We ran DFT (LDA) on hexagonal BaScIr$_{6}$Si$_{4}$ [#191] (under 6 GPa pressure) and found that its calculated electronic band gap is 0.00 eV.

When CdHgBr4 [C2/m] is calculated with RPBE, the orientationally averaged effective hole mass (harmonic average) is 1.009 mₑ.

When L12 TiZn$_{3}$ is calculated with WC, the mean density of states in a window of roughly ±0.2 eV centred on E$_{F}$ is 0.779 states/eV per atom and the mean carrier speed at the Fermi energy is 3.574 10⁵ m/s.

We ran DFT-PBE on TaZrCN [R3m] (on the lattice of TaNbCN) and found that its mean density of states in a window of roughly ±0.2 eV centred on E$_{F}$ is 0.285 states/eV per atom and its mean carrier speed at the Fermi energy is 7.878 10⁵ m/s.

We ran DFT-PBEsol on monoclinic RuMn$_{3}$O$_{8}$ [#6] (remark: not the ground state; doubtful) and found that its total magnetic moment per atom is 0.59 μB/atom.

We ran DFT-PBEsol on tetragonal TaAs [#109] and found that its volume per atom is 17.1 A^3/atom.

When monoclinic VZr$_{2}$S$_{2}$Se$_{4}$ [#12] is calculated with PBE+D3(BJ), the formation energy from the elements is -1.16 eV per atom.

When monoclinic NaLi$_{2}$Bi$_{3}$S$_{6}$ [#12] (-1.5% isotropic strain within the (010) plane) is calculated with DFT-HSE06, the calculated minimum direct band gap is 2.028 eV.

We ran DFT-r2SCAN on monoclinic K$_{2}$Nb$_{4}$V$_{2}$O$_{13}$ [#12] and found that its total magnetic moment per atom is 0.00 μB/atom.

When TiZrBiKO6 [#8] is calculated with WC, the calculated minimum direct band gap is 3.079 eV.

We ran WC on monoclinic Zr$_{2}$Cr$_{2}$WRe [#12] (lattice fixed to that of Zr$_{2}$V$_{2}$WRe) and found that its mean density of states in a window of roughly ±0.2 eV centred on E$_{F}$ is 0.614 states/eV per atom.

We ran DFT-PBE on CdCoC2S6 [R-3] and found that its total magnetic moment per atom is 0.10 μB/atom.

When ScSi2NbO8 [I-4m2] is calculated with DFT-r2SCAN (remark: doubtful: it includes the strain energy of another functional's geometry), the formation energy from the elements is -3.14 eV per atom.

We ran DFT-PBEsol on Mn3Fe3SnGe [P-6m2] (at 2.5 GPa) and found that its total magnetic moment per atom is 1.29 μB/atom.

We ran DFT-PBE on hexagonal TiC [#186] and found that its volume per atom is 11.2 A^3/atom. Measurements on TiC (Fm-3m) find a volume of 10.13 Å³/atom (diffraction).

We ran PET-OMat-S (machine-learned potential) on triclinic CuMnRh$_{2}$F$_{12}$ [#2] (remark: not the ground state; without LO-TO splitting) and found that its highest optical phonon frequency at Γ is 534 cm⁻¹.

We ran DFT-r2SCAN on tetragonal Li$_{4}$Mn$_{4}$PAs$_{3}$ [#99] and found that its total magnetic moment per atom is 0.00 μB/atom.

We ran DFT-r2SCAN on an isolated sheet of ZrCl$_{2}$ and found that its formation energy from the elements is -1.90 eV per atom.

When orthorhombic Sc$_{3}$InN$_{4}$ [#65] (-2.4% isotropic strain within the (001) plane) is calculated with DFT-PBEsol, the maximum distance from N to its first-shell neighbors is 2.281 Å and the ε$_{⊥}$ (normal to the (001) plane) is 1.310 %.

When Zr$_{2}$CSn MAX phase is calculated with PET-OMAD-S (machine-learned potential), the volume per atom is 17.6 A^3/atom.

We ran DFT-PBEsol on rhombohedral PbSi$_{6}$C$_{7}$ [#160] (-1% isotropic strain within the (0001) plane) and found that its ε$_{⊥}$ (normal to the (0001) plane) is 0.257 %.

When trigonal LuMn$_{2}$Sb$_{2}$ [#164] is calculated with DFT-PBEsol, the volume per atom is 22.1 A^3/atom.

When orthorhombic ScGa$_{2}$N$_{3}$ [#44] is calculated with DFT-PBEsol, the conduction-band effective mass is 0.30 mₑ.

When monoclinic HfSi$_{3}$O$_{8}$ [#12] is calculated with SevenNet-l3i5 (machine-learned potential), the volume per atom is 9.1 A^3/atom.